[DFT-r2SCAN] Ca2RhZn3Ge4 (P-4m2): volume = 19 Å³ per atom
[r²SCAN+rVV10] Ce2PbAt2 (P-3m1): volume = 41 Å³ per atom
[r²SCAN+rVV10] FeO(O2)(SO4) (P-1, No. 2): volume = 13 Å³ per atom
[DFT-r2SCAN] Ba3Ga2Pb2 (Immm, No. 71): volume = 36 Å³ per atom
[DFT-r2SCAN] Zr12AgAl3 (P4/mmm, No. 123): volume = 21 Å³ per atom
[DFT-r2SCAN] BaMgSn2 (Pnma): volume = 32 Å³ per atom
[r²SCAN+rVV10] KCuHfTeSe2 (P21/m, No. 11): volume = 26 Å³ per atom
[r²SCAN+rVV10] Ag2SnGeTe4 (Fmm2, No. 42): volume = 32 Å³ per atom
[DFT-r2SCAN] PtZnSn (F-43m, No. 216): volume = 20 Å³ per atom
[DFT-r2SCAN] pyrite-type palladium disulfide (Pa-3, No. 205): volume = 17 Å³ per atom [expt.: PdS2 (Pbca): volume 18.99 Å³/atom (diffraction)]
[r²SCAN+rVV10] C3H5F5O2S (P21/c, No. 14): volume = 9 Å³ per atom [expt.: volume 10.64 Å³/atom (290 K, diffraction)]
[DFT-r2SCAN] Ca2PdSi3 (Fmmm): volume = 21 Å³ per atom